First-principles data

We ran DFT-PBE on rutile-type silica (under 5 GPa pressure) and found that its mean atomic volume is 7.9 Å³/atom. As measured, SiO2 (P42/mnm) at ambient pressure has a volume of 7.75 Å³/atom (diffraction).

We ran PET-OMAD-S (machine-learned potential) on A15 trichromium silicide and found that its mean atomic volume is 11.1 Å³/atom. As measured, Cr3Si (Pm-3n) has a volume of 11.81 Å³/atom (diffraction).

We ran DFT-PBE on rock-salt lead telluride (under biaxial strain of +0.75% in the (001) plane) and found that its mean atomic volume is 35.7 Å³/atom. In the lab, unstrained PbTe (Fm-3m) shows a volume of 33.90 Å³/atom (diffraction).

When tetragonal LaC2 (I4/mmm) (at 4 GPa) is calculated with DFT-PBEsol, the mean atomic volume is 15.9 Å³/atom. Experimentally, LaC2 (I4/mmm) at ambient pressure has a volume of 16.95 Å³/atom (diffraction).

When TiAl3 (titanium trialuminide) (P4/mmm) is calculated with MACE-MPA-0 (machine-learned potential), the mean atomic volume is 16.3 Å³/atom.

When Ge2SiC (P-4m2) is calculated with PET-MAD-S 1.6 (machine-learned potential), the mean atomic volume is 16.4 Å³/atom.

When V (vanadium) (Im-3m) (uniaxially strained by +1% along [001]) is calculated with DFT-PBEsol, the mean atomic volume is 13.0 Å³/atom. In experiments on unstrained V (Im-3m), the volume is 13.83 Å³/atom (diffraction).

We ran DFT-PBEsol on BAl2P3 (Imm2) and found that its mean atomic volume is 17.2 Å³/atom.

We ran DFT-PBEsol on AgBiS2 (R-3m) and found that its mean atomic volume is 21.2 Å³/atom. In experiments on AgBiS2 (P-3m1), the volume is 22.79 Å³/atom (diffraction).

We ran DFT-PBEsol on alpha-magnesium (under biaxial strain of +0.5% in the (0001) plane) and found that its mean atomic volume is 22.7 Å³/atom. When unstrained Mg (P63/mmc) is measured, the volume is 23.24 Å³/atom (diffraction).

When LaLuS2 (P4/mmm) is calculated with DFT-PBE, the mean atomic volume is 22.8 Å³/atom.

We ran DFT (r2SCAN) on ordered Ga0.5Al0.5Sb (P-4m2) and found that its mean atomic volume is 29.2 Å³/atom.